LuAg4 (I4/m): theory against experiment

Lattice constant c. Calculations give 4.146 Å with r2SCAN. Measurements give 4.158 Å (diffraction).

Volume. Calculations give 19.86 Å³/atom with BEEF-vdW, 19.13 Å³/atom with HSE06, 18.26 Å³/atom with r2SCAN+rVV10, 19.18 Å³/atom with HSE03, 18.04 Å³/atom with PBEsol, 18.61 Å³/atom with r2SCAN, 19.21 Å³/atom with PBE, 19.06 Å³/atom with PET-OMat-S (machine-learned potential) and 18.3 Å³/atom with PET-OMAD-S (machine-learned potential). Measurements give 18.50 Å³/atom (diffraction).

Lattice constant a. Calculations give 6.696 Å with r2SCAN. Measurements give 6.67 Å (MoNi4 type (D1a), powder).